- chalcopyrite CuAlS2, -2% [001] uniaxial strain: DFT-PBE volume 19 Å^3/atom [lab value: unstrained CuAlS2 (I-42d): volume = 18.57 Å³/atom (diffraction)]
- ordered Mg0.5Cd0.25Zn0.25S (space group Cm, no. 8): PET-MAD-S 1.6 (machine-learned potential) volume 23 Å^3/atom
- zincblende TaC: DFT-PBEsol volume 14 Å^3/atom [lab value: TaC (Fm-3m): volume = 11.04 Å³/atom (diffraction)]
- BaB2C6 (space group Amm2, no. 38): PET-OMat-S (machine-learned potential) volume 14 Å^3/atom